When CO2 (Pa-3) is measured, the bulk modulus is 8 GPa (from measured speeds of sound). According to r²SCAN+rVV10, CO₂ in #167 has a bulk modulus of 11 GPa. At the r²SCAN+rVV10 level, antiperovskite La₃AlC shows a bulk modulus of 59 GPa. At the r2SCAN level, actinium magnesium silicide (AcMg₂Si₂) in #123 shows a bulk modulus of 66 GPa. At the r2SCAN level, Mn₄Fe₂Ga₃ intermetallic in #164 shows a bulk modulus of 98 GPa. At the PBEsol level, ZrMnFe in Amm2 shows a bulk modulus of 181 GPa. At the r²SCAN+U+rVV10 level, CuC₃H₂O₄·H₂O in #31 shows a bulk modulus of 19 GPa. According to r2SCAN, cadmium zinc sulfide (CdZn₂S₃) in #36 has a bulk modulus of 72 GPa. At the r2SCAN level, MnNi₄Zn₃ intermetallic in #166 shows a bulk modulus of 164 GPa. According to r²SCAN+rVV10, Sc2InSe4 in C2/m has a bulk modulus of 45 GPa. According to r2SCAN, lutetium selenide (Lu₂Se) in #194 has a bulk modulus of 66 GPa. According to r²SCAN+U, lithium lead manganese chloride (Li₂₄PbMn₃Cl₃₂) in #139 has a bulk modulus of 30 GPa. At the r²SCAN+rVV10 level, lead iron sulfide (Pb₁₅FeS₄₈) in #8 shows a bulk modulus of 18 GPa.